DFT results

| Compound | Symmetry | Case | Theory | Remark | Result | expt. |
|---|---|---|---|---|---|---|
| InS | Pnnm | Rh substituting for S, 1 in 16 | mBEEF | - | calculated widest gap near the Fermi level 1.254 eV; calculated gap between filled and empty levels 0.000 eV | undoped InS (orthorhombic, Pnnm): band gap 1.9 eV |
| cubic HfV₂O₇ | #205 | Cd_V, 1 in 8 | DFT-PBEsol | - | calculated widest gap near the Fermi level 1.391 eV; calculated gap between filled and empty levels 0.735 eV | - |
| calcium titanate-type MgAl₂O₄ | - | In_Al, 1 in 12 | DFT-HSE06 | - | calculated widest gap near the Fermi level 6.489 eV; calculated gap between filled and empty levels 6.489 eV | - |
| NaLiBe2P2 | P-3m1 | neutral Na-on-Li antisite, 54-atom cell | DFT-HSE06 | - | calculated widest gap near the Fermi level 2.272 eV; calculated gap between filled and empty levels 2.272 eV | - |
| stannite Cu₂HgSiTe₄ | #121 | Cd_Hg, 1 in 5 | DFT-HSE06 | - | calculated widest gap near the Fermi level 1.028 eV; calculated gap between filled and empty levels 1.028 eV | - |
| ScOF | #70 | - | HSEsol | - | calculated widest gap near the Fermi level 6.609 eV; calculated gap between filled and empty levels 6.609 eV | - |
| Li2O | Fm-3m | Ge substituting for O, 1 in 16 | r2SCANh | - | calculated widest gap near the Fermi level 1.992 eV; calculated gap between filled and empty levels 0.000 eV; net spin moment of the cell 2 μB; largest spin moment on one atom 0.723 μB | undoped Li2O (Fm-3m): band gap 8.0 eV (single crystal) |
| β-KP₂SbSe₆ | - | Ca_K, 1 in 4 | r2SCAN+rVV10 | - | calculated widest gap near the Fermi level 1.723 eV; calculated gap between filled and empty levels 0.000 eV | - |
| Ag₂VPO₆ | #12 | Hf_V, 1 in 4 | DFT-HSE06 | doubtful | calculated widest gap near the Fermi level 1.719 eV | - |
| α-GeTe | #160 | - | DFT (LDA) | - | calculated widest gap near the Fermi level 0.388 eV; calculated gap between filled and empty levels 0.388 eV | optical gap 0.8 eV (crystalline, approximate absorption edge, probably Burstein-shifted above the true gap) |
| Zn₂Sn₂P₃Sb | #5 | Si_Sb, 1 in 4 | DFT-HSE06 | doubtful: the k-mesh, or the interpolation on it, may be too coarse | calculated widest gap near the Fermi level 0.937 eV | - |
| InGaAl₂P₄ (indium gallium aluminum phosphide) | #38 | V_Al×, 32-atom cell | HSEsol | - | calculated widest gap near the Fermi level 0.551 eV; calculated gap between filled and empty levels 0.551 eV; net spin moment of the cell 1 μB; largest spin moment on one atom 0.234 μB | - |
| VGeO₄ | #82 | neutral native vanadium interstitial, 30-atom cell | HISS | doubtful | calculated widest gap near the Fermi level 1.812 eV | - |
| Sr2InSbO6 | P21/c | Cl substituting for O (site 3 of 3), 1 in 24 | AM05 | - | calculated widest gap near the Fermi level 1.479 eV; calculated gap between filled and empty levels 0.000 eV | Sr2InSbO6 (P21/c): optical gap 4.0 eV (roughly, leaving aside a weak absorption at lower energies, at room temperature, by diffuse reflectance, on a powder) |
| Sc₂S₂Se | #71 | P_Se, 1 in 7 | B1WC | - | calculated widest gap near the Fermi level 1.324 eV; calculated gap between filled and empty levels 1.324 eV; net spin moment of the cell 1 μB | - |
| MnPt₃O₆ (manganese platinum oxide) | #65 | - | DFT-HSE06 | not the ground state | calculated widest gap near the Fermi level 1.188 eV; calculated gap between filled and empty levels 1.188 eV; largest spin moment on one atom 4.473 μB | - |
| cubic MgZrF₆ | - | Nb_Zr, 1 in 4 | DFT-r2SCAN | doubtful: the run may have ended in a false, metastable or unconverged electronic or spin state | calculated widest gap near the Fermi level 5.835 eV; calculated gap between filled and empty levels 0.000 eV | - |
| BaH2SiP4O14 | P-1 | - | DFT-HSE06 | - | calculated widest gap near the Fermi level 7.827 eV; calculated gap between filled and empty levels 7.827 eV | - |
| 2H-CuAlO₂ | #194 | Pt_Al, 25% Pt | DFT-r2SCAN | - | calculated widest gap near the Fermi level 0.825 eV; calculated gap between filled and empty levels 0.000 eV | - |
| Y₂ScN₃ (yttrium scandium nitride) | #164 | In_Y, 1 in 18 | DFT-HSE06 | - | calculated widest gap near the Fermi level 1.138 eV; calculated gap between filled and empty levels 1.138 eV | - |
| PdTeO3 | P21/m | N substituting for O (3-fold site), 1 in 18 | HISS | - | calculated widest gap near the Fermi level 2.445 eV; calculated gap between filled and empty levels 2.445 eV; net spin moment of the cell 1 μB; largest spin moment on one atom 0.616 μB | - |
| Cu₂CdGeSe₂Te₂ | #5 | Ga_Ge, 1 in 4 | DFT-HSE06 | - | calculated widest gap near the Fermi level 0.730 eV; calculated gap between filled and empty levels 0.000 eV | - |
| AlPSiS | - | Si_Al× in a sheet, 48-atom cell | DFT-PBEsol | - | calculated widest gap near the Fermi level 1.759 eV; calculated gap between filled and empty levels 0.000 eV | - |
| antifluorite Mg₂Ge | #225 | Au_Mg, 1 in 16 | DFT-HSE06 | - | calculated widest gap near the Fermi level 0.228 eV; calculated gap between filled and empty levels 0.000 eV | undoped Mg2Ge (Fm-3m): band gap 0.57 eV |
| monoclinic CaGe₂O₅ | - | As_Ge (6-fold site), 1 in 8 | DFT-HSE06 | - | calculated widest gap near the Fermi level 3.188 eV; calculated gap between filled and empty levels 0.000 eV | - |
| InN (indium nitride) | - | Na_In, 1 in 24 | DFT-HSE06 | - | calculated widest gap near the Fermi level 0.271 eV; calculated gap between filled and empty levels 0.271 eV; net spin moment of the cell 2 μB; largest spin moment on one atom 0.391 μB | undoped InN (P63mc): band gap 0.7 eV (approximate) |
| CdHg₂S₂Se | #5 | V_Se×, 24-atom cell | DD-r2SCANH | - | calculated widest gap near the Fermi level 2.352 eV; calculated gap between filled and empty levels 2.352 eV | - |
| Be₃CdZn₃S₇ (beryllium cadmium zinc sulfide) | #160 | - | DFT-HSE06 | - | calculated widest gap near the Fermi level 2.976 eV; calculated gap between filled and empty levels 2.976 eV | - |
| Na₂Ge₃P₃ | #2 | Sb_P (site 3 of 3), 1 in 18 | DFT-HSE06 | doubtful: the cell isn't fully relaxed | calculated widest gap near the Fermi level 1.696 eV; calculated gap between filled and empty levels 1.696 eV | - |
| InAl2As3 | Cc | - | DFT (LDA) | - | calculated widest gap near the Fermi level 1.105 eV; calculated gap between filled and empty levels 1.105 eV | - |
| stannite Cu₂CdSnTe₄ | - | Fe_Cu, 1 in 8 | DFT-HSE06 | doubtful | calculated widest gap near the Fermi level 0.501 eV | - |
| Pb3SeTe2 | Immm | Cl substituting for Te, 25% Cl | MS2 | - | calculated widest gap near the Fermi level 0.305 eV; calculated gap between filled and empty levels 0.000 eV | - |